[r2SCAN+D4] (C2H6O)(Cl2) (C2/c): atomic volume = 12.4 Å³/atom
[r2SCAN] Rh2MnV (Fm-3m): atomic volume = 13.9 Å³/atom
[r2SCAN] Fe3MnZr2 (R-3m), NM calculation: atomic volume = 13.6 Å³/atom
[r2SCAN] Heusler InAg2Sm: atomic volume = 21.7 Å³/atom; vs lab value: volume 21.45 Å³/atom (diffraction)
[HSE06] CuNa2As (Cmcm): atomic volume = 21.2 Å³/atom
[r2SCAN] SrZnSbF (P4/nmm): atomic volume = 21.8 Å³/atom
[PBE] BaLiK2Cl5 (I4/mcm): atomic volume = 26.8 Å³/atom
[HSE06] Na2SiN2 (Ibam): atomic volume = 12.4 Å³/atom
[r2SCAN+rVV10] bismuth selenobromide (Pnma): atomic volume = 29.8 Å³/atom
[r2SCAN] ZnIn3SnN5 (Cm): atomic volume = 14.8 Å³/atom
[r2SCAN+rVV10] Na3Be2Ge3As (Cmcm): atomic volume = 20.2 Å³/atom
[r2SCAN] TiCaN2 (Pmmn): atomic volume = 13.3 Å³/atom; vs lab value: volume 13.41 Å³/atom (293 K, diffraction)